Computed values

orthorhombic LaTeBr in Pnma / r²SCAN+D4 / volume 30 Å³ per atom
half-Heusler LiInSn / r²SCAN / volume 25 Å³ per atom; vs measured: volume 24.80 Å³/atom (diffraction)